Computed values

[BEEF-vdW] Al4Cu2Ru [Cmmm]: ΔH_f = -0.38 eV atom⁻¹
[HSE06] Al5As3PSb [C222], C2 ordering, 40% unlike pairs: ΔH_f = -0.55 eV atom⁻¹
[LDA] SbSe2 [P63/mmc] (remark: doubtful: it includes the strain energy of another functional's geometry): ΔH_f = -0.01 eV atom⁻¹
[rVV10] S6Se4Sn4Ta [P3m1]: ΔH_f = -0.49 eV atom⁻¹
[HSE06] Ba3CrN3 [Cmcm] (remark: doubtful: it includes the strain energy of another functional's geometry): ΔH_f = -0.57 eV atom⁻¹
[PBEsol] Al2Mo3N2Nb [P3m1]: ΔH_f = -0.44 eV atom⁻¹
[PBEsol] Ni5CuIn4 [P4/mmm]: ΔH_f = -0.10 eV atom⁻¹
[PET-MAD-S 1.6+D3(BJ) (machine-learned potential)] AsF6LiRb2 [Fm-3m]: ΔH_f = -2.77 eV atom⁻¹
[PBEsol] HfPdCoGa [F-43m]: ΔH_f = -0.55 eV atom⁻¹
[rev-vdW-DF2] Al2SeSi2Te [P2/m]: ΔH_f = -0.38 eV atom⁻¹
[HSE06] cubic SiU3 (remark: doubtful: it includes the strain energy of another functional's geometry): ΔH_f = -0.24 eV atom⁻¹; vs experimental value: SiU3 (I4/mcm): formation enthalpy -0.27 eV/atom (fluorine bomb calorimetry)
[rSCAN] AgAu5Sb [P4/mmm] (remark: doubtful: it includes the strain energy of another functional's geometry): ΔH_f = 0.03 eV atom⁻¹
[revTPSS] O6SrTa2 [P4/mmm]: ΔH_f = -2.96 eV atom⁻¹
[PET-OMAD-S (machine-learned potential)] Hg5Pb3S8 [P3m1]: ΔH_f = -0.23 eV atom⁻¹
[LAK] Al3As2P [I-4m2]: ΔH_f = -0.64 eV atom⁻¹
[PBEsol] AuNV3 [Pm-3m]: ΔH_f = -0.71 eV atom⁻¹